1. PrRh4Hg2B2 in P6/mmm, No. 191: r2SCAN (remark: 4f moments left out) net magnetic moment 0.0 μB/atom
2. NaW3CN3 in P-3m1, No. 164: r2SCAN net magnetic moment 0.0 μB/atom
3. Sc6Mg2B8F in P3m1: r2SCAN (remark: the magnetic order is undecided) net magnetic moment 0.0 μB/atom
4. Mg5Ag in P-6m2, No. 187: r2SCAN net magnetic moment 0.0 μB/atom
5. AlB2P3 in Cc, No. 9: r2SCAN net magnetic moment 0.0 μB/atom
6. Ba5Hf12N18 in P-31m, No. 162: LDA net magnetic moment 0.0 μB/atom
7. SrAl2O4 in Pnma: r2SCAN net magnetic moment 0.0 μB/atom
8. Ca3Al2Hf2SiO12 in I41/acd, No. 142: HSE06 net magnetic moment 0.0 μB/atom
9. Gd3SbO7 in Cmcm, No. 63: r2SCAN (remark: the magnetic order is undecided) net magnetic moment 0.0 μB/atom
10. Ba3MnO5 in I4/mcm: r2SCAN net magnetic moment 0.0 μB/atom
11. Zr2TaSn2C2 in P-3m1, No. 164: r2SCAN net magnetic moment 0.0 μB/atom
12. Fe6Ni7Al14 in R-3: r2SCAN net magnetic moment 0.0 μB/atom
13. W4PtC3 in P-6m2, No. 187: r2SCAN net magnetic moment 0.0 μB/atom
14. Sr12Mg2ZrAs8Te4 in P2, No. 3: HSEsol net magnetic moment 0.0 μB/atom
15. Sc7B2N5H2 in P3m1: r2SCAN net magnetic moment 0.0 μB/atom
16. Li12PtMo5O24 in P1: HSE06 net magnetic moment 0.0 μB/atom
17. L12 CoNi3 in Pm-3m: r2SCAN net magnetic moment 1.0 μB/atom; vs experimental value: CoNi3 (alloy, Fm-3m): saturation moment per atom = 0.9625 μB (magnetic induction)
18. Na3PtAg2Sn3 in Pnma, No. 62: r2SCAN net magnetic moment 0.0 μB/atom
19. HfTa3 in Fm-3m: r²SCAN+rVV10 net magnetic moment 0.0 μB/atom
20. CuIn27As27I in R3: HSEsol net magnetic moment 0.0 μB/atom
21. NaMo2O5 in C2/m, No. 12: r²SCANh net magnetic moment 0.0 μB/atom
22. stannite-type copper magnesium tin selenide: r²SCAN+rVV10 net magnetic moment 0.0 μB/atom
23. ordered LiSrSb0.75As0.25 in P63/mmc, No. 194: r2SCAN net magnetic moment 0.0 μB/atom
24. CsPt2In3 in P4/nmm, No. 129: r²SCAN+rVV10 net magnetic moment 0.0 μB/atom
25. TiCoGa4Ge in P4/mmm, No. 123: r2SCAN net magnetic moment 0.0 μB/atom
26. HgCd2F6 in P-3m1: r²SCAN+rVV10 net magnetic moment 0.0 μB/atom
27. zinc telluride: r²SCAN+rVV10 net magnetic moment 0.0 μB/atom
28. wurtz-stannite Li2CdSiS4: r2SCAN net magnetic moment 0.0 μB/atom
29. ordered K0.5Na1.5BaO2 in P21/m, No. 11: r²SCAN+rVV10 net magnetic moment 0.0 μB/atom
30. NaAg16Hg6TcSi8O32 in C2, No. 5: r2SCAN (remark: the magnetic order is undecided) net magnetic moment 0.1 μB/atom
31. ordered In0.8Al0.2As in I-4, No. 82: HSE06 net magnetic moment 0.0 μB/atom
32. CaReO4 in Cmcm, No. 63: r2SCAN net magnetic moment 0.0 μB/atom